| Formula | Symmetry | Case | Functional | Remark | Result | experimental value |
|---|---|---|---|---|---|---|
| Sn3GeSi6 | R3m | - | GGA-PBEsol | - | volume per atom 24 Å3/atom | - |
| Cs2PdCl6 | Fm-3m | - | r²SCAN | without LO-TO splitting | highest-frequency Γ mode without LO–TO splitting 329 1/cm | highest zone-centre phonon 338 cm⁻¹ (powder, far-infrared ATR peak) |
| Co2Ru2GeSi3 | Pm | - | SevenNet-l3i5 (machine-learned potential) | - | softest optical mode frequency at q = 0 (negative if unstable) 110.9 1/cm | - |
| B1 CaSe | - | - | GGA-PBEsol | - | volume per atom 25 Å3/atom | - |
| TiAl2 | Fm-3m | on the lattice of PtAl2 | r²SCAN | - | electronic density of states near the Fermi level (within about 0.2 eV) 0.540 states/eV per atom; average Fermi velocity 5.016 10⁵ m/s | - |
| IrCoNiPdSi8 | R3m | - | PET-OMat-S (machine-learned potential) | without LO-TO splitting | highest-frequency Γ mode without LO–TO splitting 377 1/cm | - |
| Hf2TiN3 | C2/m, No. 12 | - | optB88-vdW | - | electronic density of states near the Fermi level (within about 0.4 eV) 0.366 states/eV per atom | - |
| HfSSe | R3m | - | GGA-PBEsol | doubtful: the gap is so narrow that the bands may be crossed or inverted | calculated energy band gap 0.1 eV | - |